AgAl4 [R-3m], (10-11) surface, 5.0 Å film | DFT-PBEsol | work function 4.43 eV
PbS, (001) surface slab, approximately 15 Å thick, with Cd on the outermost Pb sites | PBEsol+U | work function 4.93 eV
Zn2PI, neutral I vacancy in a sheet, supercell of 36 atoms | PBE+D3 | work function 4.78 eV
orthorhombic Pd2SiGe [Pmc21], (010)-oriented surface, slab thickness = 12.3 Å | DFT-PBEsol | work function 4.40 eV
TaC, (110) surface slab, approximately 8 Å thick, with Ti on the outermost Ta sites | DFT-PBEsol | work function 3.75 eV
Hg3Li [P63/mmc], (0001) surface, 7.2 Å film | DFT-PBEsol | work function 3.94 eV
B19 MgCd, (110)-oriented surface, slab thickness = 6.9 Å | DFT (LDA) | work function 3.97 eV
tetragonal ZrSiSe [P4/nmm], (100)-oriented surface, slab thickness = 9.0 Å | DFT-PBEsol | work function 4.55 eV
WMoSi4 [C2/m], (100) surface, 15.6 Å film | DFT-PBEsol | work function 4.51 eV
rhombohedral Si3C [R3m], (11-20)-oriented surface, slab thickness = 6.6 Å | DFT-PBEsol | work function 4.81 eV
Ge4Si3C [Cm], (010) surface, 5.6 Å film | DFT-PBEsol (remark: doubtful: the cells may differ in a second way, such as a distortion that only some of them made, so their differences needn't come from the stated change) | work function 4.71 eV
hexagonal Zr3MoN4 [P-6m2], (11-20)-oriented surface, slab thickness = 6.2 Å | DFT-r2SCAN | work function 3.68 eV
orthorhombic PtPdSi2 [Pmn21], (100)-oriented surface, slab thickness = 3.5 Å | DFT-PBE | work function 4.84 eV
tetragonal BaCr2As2 [I4/mmm], (101)-oriented surface, slab thickness = 3.9 Å | DFT-PBE (remark: not the ground state) | work function 3.88 eV
V2CO2, Sc incorporated on the vanadium sublattice in a sheet, 1 of 8 replaced | DFT (LDA) | work function 5.73 eV
hcp Zn [P63/mmc], (0001)-oriented surface, slab thickness = 11.6 Å | DFT-PBEsol | work function 4.27 eV; vs measured: work function = 4.4 eV (single crystal, (0001) face, photoemission)
monoclinic Sc3InN4 [C2/m], (010)-oriented surface, slab thickness = 4.9 Å | DFT-PBE | work function 3.93 eV
rhombohedral NbMn [R-3m], (10-10)-oriented surface, slab thickness = 3.4 Å | DFT (LDA) (remark: doubtful) | work function 4.11 eV
HfCoIrSi2 [Cmme], (110) surface, 9.5 Å film | DFT-r2SCAN (remark: doubtful) | work function 4.74 eV
hexagonal FeRh2Ni [P-6m2], (11-20)-oriented surface, slab thickness = 5.2 Å | DFT-PBEsol (remark: doubtful) | work function 4.67 eV
CuAsS, (001) surface slab, approximately 11 Å thick | DFT-PBEsol | work function 4.87 eV
orthorhombic MnP [Pnma], (100)-oriented surface, slab thickness = 10.3 Å | DFT-PBEsol | work function 4.91 eV
rhombohedral Zr2CN [R-3m], (11-20)-oriented surface, slab thickness = 6.5 Å | DFT-r2SCAN | work function 3.12 eV
tetragonal MoGeSi [I4mm], (100)-oriented surface, slab thickness = 11.4 Å | DFT (LDA) | work function 5.00 eV